{"formula": "In2AsS", "sg": "P4/mmm", "xc": "linear response in r2SCAN", "λ_ep (r2SCAN)": 0.47}
{"formula": "rhombohedral In2 N3 Zr5", "sg": "No. 166", "xc": "linear response in r2SCAN", "λ_ep (r2SCAN)": 0.49}
{"formula": "orthorhombic Ba3 Sn5", "sg": "No. 63", "xc": "linear response in r2SCAN", "λ_ep (r2SCAN)": 0.50}
{"formula": "NbGe2", "sg": "P6222", "xc": "linear response in r2SCAN", "λ_ep (r2SCAN)": 0.70, "experiment": "electron–phonon coupling constant = 0.51 (by McMillan's formula from the critical temperature, from the heat capacity, on a single crystal)"}